First-principles data

| Formula | Symmetry | System | Method | Atomic volume [Å³ per atom] | experimental value |
|---|---|---|---|---|---|
| Cd2PbZnSe4 | I-42m | - | r2SCAN meta-GGA | 29.4 | - |
| Cd2GeP4Sn | I-4 | - | GGA-PBEsol | 23.6 | - |
| Pb3Si4 | R-3m | - | PET-MAD-S 1.6 (machine-learned potential) | 28.8 | - |
| CsNO2 | Imm2 | - | DFT-LDA | 23.2 | - |
| PdAuIn2 | P4/mmm | at 10 GPa | DFT-LDA | 16.6 | - |
| Ga2In2LuN5 | Imm2 | - | HSE06 hybrid DFT | 14.0 | - |
| Ag3Nb4 | P6/mmm | - | MACE-MPA-0 (machine-learned potential) | 17.8 | - |
| Cd2Hg2Te5Zn | R3m | - | optB88-vdW | 35.7 | - |
| GeLi2S2Se2Sr | C2 | +1% (001) biaxial strain | rev-vdW-DF2 | 23.0 | - |
| BaCoCuP2 | I-4m2 | - | r2SCAN meta-GGA | 18.7 | - |
| Mg2Y | I4/mmm | - | SCAN+rVV10 | 25.7 | Mg2Y (P63/mmc): volume = 25.65 Å³/atom (diffraction) |
| OSc3 | P6_3/mcm | - | r2SCAN meta-GGA | 18.3 | - |
| NO2TiY | I2_12_12_1 | - | optB88-vdW+U | 11.9 | - |
| CoPt2W | Cmmm | - | SevenNet-l3i5 (machine-learned potential) | 14.3 | - |
| La4PdPtSi6 | C2 | - | MACE-MPA-0 (machine-learned potential) | 21.8 | - |
| ferroelectric LiTaO3 | R3c | +1.5% biaxial strain in the (0001) plane | r2SCAN meta-GGA | 10.7 | unstrained LiTaO3 (R3c): volume = 10.56 Å³/atom (diffraction) |
| Ir2RhV | P4/mmm | -1% (110) biaxial strain | GGA-PBEsol | 13.3 | - |
| Ge2Si2Sn | Cm | - | HISS | 23.4 | - |
| Al4GaN2P3 | I-4m2 | -0.8% (001) biaxial strain | PET-OMat-S (machine-learned potential) | 16.0 | - |
| Au2BrI | P-42_1m | +1% uniaxial deformation along [110] | rVV10 | 30.5 | - |
| CdTe | - | +1% (111) biaxial strain | CHGNet 0.3.0+D3(BJ) (machine-learned potential) | 34.6 | unstrained CdTe (F-43m): volume = 34.01 Å³/atom (diffraction) |
| BaNiP2V | I-4m2 | - | SevenNet-0 (machine-learned potential) | 19.3 | - |
| CdSeTe3Zn3 | R3m | - | BEEF-vdW | 30.3 | - |
| GeS2 | Pnnm | - | HSE06 hybrid DFT | 22.3 | GeS2 (I-42d): volume = 22.88 Å³/atom (diffraction) |